Calculated properties

[hybrid DFT (HSE06)] orthorhombic CaHfO3: theoretical bandgap = 6.15 eV
[hybrid DFT (HSE06)] cotunnite-type CaF2: theoretical bandgap = 10.14 eV [measured: CaF2 (fluorite, Fm-3m): band gap = 12.0 eV]
[hybrid DFT (HSE06)] Ca4N2S (Cmcm): theoretical bandgap = 1.92 eV
[hybrid DFT (HSE06)] B2AsP (I-42d): theoretical bandgap = 1.86 eV
[G0W0 with spin-orbit coupling] Cd4OS3 (Pmn21): theoretical bandgap = 1.94 eV
[DFT (r2SCAN)] OsSi2 (Cmce): theoretical bandgap = 1.10 eV [measured: band gap = 1.4 eV (thermal activation of high-temperature resistivity)]
[DFT (r2SCAN)] Co2CuGe2 (P-6m2): theoretical bandgap = 0.00 eV
[DFT (r2SCAN)] Ca3AlSi3 (C2/m): theoretical bandgap = 0.00 eV
[an optimally tuned hybrid] brenkite (Ca2(CO3)F2): theoretical bandgap = 10.09 eV
[hybrid DFT (HSE06)] CaMoN3 (C2/m): theoretical bandgap = 1.75 eV
[G0W0 with spin-orbit coupling] Sr3(AsO4)2 (R-3m): theoretical bandgap = 7.31 eV
[hybrid DFT (HSE06)] Ge3Te2Se (P3m1): theoretical bandgap = 0.74 eV
[DFT (r2SCAN)] Ti2Ni3Zn (P-3m1): theoretical bandgap = 0.00 eV
[evGW0] SrYF5 (C2/c): theoretical bandgap = 12.10 eV